According to r2SCAN meta-GGA, calcium monophosphide (P-62m) has a crystallographic density Dx of 2.45 g cm⁻³, an energy above the lowest-energy combination of other phases of -35 meV/atom and a crystal binding energy relative to isolated atoms of 4.02 eV atom⁻¹. According to r²SCAN linear response, FeAuF6 (R-3) has an energy width of the spin-wave dispersion from a linear-response (LR) calculation of 283 meV, a paramagnetic Curie temperature θp from linear-response theory of -403 K, a spin stiffness D from linear-response theory of 831 meV Å² and a MFA Curie temperature from linear-response Jij of 798 K. According to HSE06 hybrid DFT, AlCrB2O6 (R-3) has a calculated smallest direct gap of 5.19 eV and a crystallographic density Dx of 3.96 g cm⁻³. According to r2SCAN meta-GGA, MoTiAs2 (Pmc21) has a magnetization M of 0.0 μB/atom. According to HSE06 hybrid DFT, LuWO4Cl (P-1) has a calculated smallest direct gap of 5.08 eV. According to r²SCAN+U, AuFe2F3 (C2) has a max. atomic moment of 3.32 μ_B, a spontaneous magnetization of 0.00 T and an energy of the lowest non-ferromagnetic order relative to the ferromagnetic state of -11.7 meV per magnetic atom. According to PBE linear response, 2H-silver nickel oxide (P63/mmc) (transition: Curie) has a paramagnetic Curie temperature θp from linear-response theory of 18 K. According to r²SCAN+rVV10, CsAgBr2 (Cmcm) has a crystallographic density Dx of 5.04 g cm⁻³, an energy above the lowest-energy combination of other phases of -6 meV/atom and a crystal binding energy relative to isolated atoms of 2.98 eV atom⁻¹. According to r2SCAN meta-GGA, Al5Mn3 (I4/mmm) has a magnetization M of 0.3 μB/atom. According to r2SCAN meta-GGA, BaSrBiF (P21/c) (no spin) has a formation energy of -2.3 eV atom⁻¹. At the r²SCAN+U level, Co2OCl2 (Fddd) shows a calculated smallest direct gap of 2.88 eV. According to r²SCAN+U+rVV10, CoLu6I12 (R-3) has a max. atomic moment of 1.07 μ_B, a spontaneous magnetization of 0.00 T and an energy of the lowest non-ferromagnetic order relative to the ferromagnetic state of -29 meV per magnetic atom. At the r2SCAN meta-GGA level, MnRu2Ge (Cmcm) shows a calculated energy band gap of 0.0 eV. As measured, Ba2NiMoO6 (Fm-3m) has a volume of 13.03 Å³/atom (diffraction). According to r²SCAN+rVV10, double perovskite Ba2NiMoO6 (Fm-3m) has a cell volume per atom of 13 Å3/atom. According to r²SCANh, YI2O6Cl (P-6m2) has a calculated energy band gap of 3.7 eV. Experiment gives CdGa2Se4 (I-4) an electronic permittivity of 6.7 (in the basal plane). At the r2SCAN meta-GGA level, defect chalcopyrite cadmium selenogallate (I-4) shows an ε_elec from r2SCAN of 6.55. At the DD-r²SCANH with spin-orbit coupling level, Cs2P4O11 (P1) shows a calculated energy band gap of 9.8 eV. According to r2SCAN meta-GGA, Zn2Co3Th (P6/mmm) has a max. atomic moment of 1.75 μ_B, a spontaneous magnetization of 0.00 T, a magnitude of the spin polarisation of the Fermi-level density of states of 0.0 % and an energy of the lowest non-ferromagnetic order relative to the ferromagnetic state of -9 meV per magnetic atom. According to r2SCAN meta-GGA, ordered SrTe0.2S0.8 (I4/mmm) has a magnetization M of 0.0 μB/atom. According to r2SCAN meta-GGA, Be4Si2O7(OH)2 (Imm2) has an ε_elec from r2SCAN of 2.40. According to r2SCAN meta-GGA, FeBi2LiS5 (C2/m) has a cell volume per atom of 22 Å3/atom. At the HSE06 hybrid DFT level, ZnRb3Cl5 (Fm-3m) shows a calculated smallest direct gap of 5.36 eV. According to r²SCAN+U, OsFeSr2O6 (Fm-3m) has a formation energy of -2.3 eV atom⁻¹. At the r²SCAN+rVV10 level, Al3PrC3 (P63/mmc) shows a crystallographic density Dx of 4.63 g cm⁻³, an energy above the lowest-energy combination of other phases of 9 meV/atom and a N(EF) of 0.06 per eV per atom.